CeO<sub>2</sub> [I4<sub>1</sub>/amd] by MACE-MPA-0 (machine-learned potential) → V/N 18 Å3/atom; vs measured: CeO2 (Fm-3m): volume = 13.18 Å³/atom (298 K, diffraction)
orthorhombic NiGe [Pnma] by DFT (PBE) → V/N 14 Å3/atom; vs measured: volume = 13.40 Å³/atom (diffraction)
ZnPbSSe [P3m1] by DFT (LDA) (remark: doubtful: the cell's symmetry or starting geometry may have kept it from a lower structure) → V/N 22 Å3/atom
ReTiSi [P-62m] by DFT (PBEsol) → V/N 14 Å3/atom